DFT results

Calculations on Ge3Sn3N8 (Pm) with PET-OMat-S+D3(BJ) (machine-learned potential) yield a frequency of the lowest Γ-point optical mode (negative values denote imaginary frequencies) of -84.57 cm⁻¹. Calculations on Ni4SiGe3 (Pm) with GGA-PBE yield a density of states N(E) averaged over approximately E_F ± 0.2 eV of 0.292 states/eV per atom. Calculations on delta′-NbN with GGA-PBE yield a unit cell dimension a of 2.982 Å, a cell parameter along the c axis of 5.567 Å, a mass density of 8.282 g/cm^3, an average nearest-neighbour interatomic distance of 2.214 Å, a distance from niobium to the closest atom in its first coordination shell of 2.214 Å and a d_max from Nb to its first coordination shell of 2.214 Å. Measurements on NbN (P63/mmc) find a = 2.968, c = 5.549 Å (δ', anti-NiAs type, 298 K). Measurements on NbN (δ, cubic, B1 (rock-salt), Fm-3m) find a density of 8.47 g/cm³ (calculated from X-ray lattice constants). With GGA-PBE, we obtain for Ti3Sn (Cmcm) a cell volume per atom of 18.0 Å3/atom. With GGA-PBEsol, we obtain for Sr2HfPbO6 (strontium hafnium lead oxide) (P4/mmm) a theoretical E_g of 0.57 eV. With LDA, we obtain for CsCdClI2 (Pmmm) (+0.5% biaxial strain in the (010) plane) a harmonic mean of the directional hole effective masses of 0.611 m0. Calculations on InAlO3 (indium aluminum oxide) (R32) with SevenNet-0 (machine-learned potential) yield a cell volume per atom of 10.9 Å3/atom. With PBE+D3(BJ), we obtain for hcp Mg (P63/mmc) a cell volume per atom of 21.7 Å3/atom. As measured, it has a volume of 23.24 Å³/atom (diffraction).